PBE run on GaInAsP in Pmm2, #25 finished: V/N = 25.0 Å³/atom
r2SCAN run on rocksalt lead selenide in Fm-3m, #225, +0.8% biaxial strain in the (001) plane finished: V/N = 29.9 Å³/atom; vs expt.: unstrained PbSe (Fm-3m): volume 28.71 Å³/atom (diffraction)
PET-OMat-S (machine-learned potential) run on delta′-niobium nitride, started as NiAs type finished: V/N = 11.1 Å³/atom; vs expt.: volume 10.55 Å³/atom (diffraction)
r2SCAN run on calcium carbide-III in C2/m, #12 finished: V/N = 16.2 Å³/atom; vs expt.: CaC2 (P-1): volume 16.32 Å³/atom (diffraction)